How well do first-principles methods describe Tl2Te (C2/c)?

Formation energy
- calculated, r2SCAN+D4: -0.356 eV/atom
- calculated, r2SCAN+rVV10, corrected for spin-orbit coupling: -0.282 eV/atom
- calculated, PET-OMATPES (a learned potential that was trained on r2SCAN), at its own relaxed structure and not DFT's: -0.38 eV/atom
- calculated, r²SCAN: -0.368 eV/atom
- calculated, HSE: -0.342 eV/atom
- calculated, GGA-PBE: -0.299 eV/atom
- calculated, GGA-PBEsol: -0.244 eV/atom
- calculated, rev-vdW-DF2: -0.279 eV/atom
- calculated, HSEsol: -0.301 eV/atom
- calculated, BEEF-vdW, with its ensemble's spread: -0.328 eV/atom
- calculated, PBE0: -0.363 eV/atom
- calculated, LDA: -0.222 eV/atom
- calculated, SCAN: -0.294 eV/atom
- calculated, r2SCAN+rVV10: -0.342 eV/atom
- expt.: -92 kJ/mol, or -0.318 eV/atom (formation enthalpy, 298 K)
- expt.: -19.2 kcal/mol, or -0.278 eV/atom (formation enthalpy, 298 K)
- expt.: -80.3 kJ/mol, or -0.277 eV/atom (formation enthalpy, 298 K)

Cohesive energy
- calculated, r2SCAN+rVV10: 2.75 eV/atom
- calculated, r²SCAN: 2.51 eV/atom
- expt.: 2.22 eV per atom (heats of formation)

Volume
- calculated, GGA-PBE: 36.19 Å³/atom
- calculated, HSE06+D3: 31.16 Å³/atom
- calculated, r2SCAN0: 34.85 Å³/atom
- calculated, GGA-PBEsol: 32.02 Å³/atom
- calculated, LDA: 30.38 Å³/atom
- calculated, PET-OMat (a learned potential that was trained on PBE), at its own relaxed structure and not DFT's: 36.34 Å³/atom
- calculated, HSE: 35.21 Å³/atom
- calculated, MACE-MPA-0 (a learned potential that was trained on PBE), at its own relaxed structure and not DFT's: 36.5 Å³/atom
- calculated, optB88-vdW: 34.66 Å³/atom
- calculated, revPBE+D3: 32.62 Å³/atom
- calculated, PBE0: 35.17 Å³/atom
- calculated, PET-MAD (a learned potential that was trained on r2SCAN), at its own relaxed structure and not DFT's: 34.98 Å³/atom
- calculated, HSEsol: 32.49 Å³/atom
- calculated, r²SCAN: 34.85 Å³/atom
- expt.: 32.68 Å³/atom (293 K, diffraction)